First-principles data

WMoS2Se2 in P-6m2 by PBE => hole effective mass (harmonic mean over directions) 0.755 m₀
BaNiC2O6 in C2/m by PBE+U => net magnetization 0.0 μB/atom
LaBi in Fm-3m, on the lattice of LaSb by PBE => B0 59 GPa [measured: LaBi (rock salt (B1), Fm-3m): bulk modulus 52 GPa (powder, high-pressure synchrotron XRD)]
wurtzite magnesium telluride by r²SCAN => lowest zone-center optical phonon frequency (negative if imaginary) 41.85 cm-1
Ag3CuI4 in P-43m, (110) plane strained biaxially by +2.4%, remaining dimensions unchanged by HSE03 (remark: doubtful: it includes the strain energy of another functional's geometry) => E(ε) − E(0) 5.821 meV per atom
Al4As3P in P-43m by LDA (remark: without LO-TO splitting) => highest optical phonon frequency at Γ 402 cm-1
HoMnSi in Pnma by PBE => V/N 18 A^3/atom
InGaAs2 in P3m1 by r²SCAN (remark: doubtful: it includes the strain energy of another functional's geometry) => enthalpy of formation -0.4 eV atom⁻¹
Tl3GeF7 in P4/mbm, under biaxial strain of +0.8% in the (001) plane by r²SCAN => hole effective mass (harmonic mean over directions) 1.194 m₀, E(ε) − E(0) 0.041 meV per atom, average in-plane stress (tensile positive) 0.369 GPa
Pd2Ni6Ge7Si in Pm by SevenNet-0 (machine-learned potential) => V/N 14 A^3/atom
PtFe in P4/mmm, keeping the NiFe lattice by BLYP => net magnetization 1.2 μB/atom [measured: unstrained Fe0.5Pt0.5 (alloy, Fm-3m): saturation moment per atom 1.48 μB (4.2 K, magnetization)]
HfZrC2 in R-3m, under biaxial strain of -2% in the (0001) plane by PBEsol => lowest zone-center optical phonon frequency (negative if imaginary) 171.0 cm-1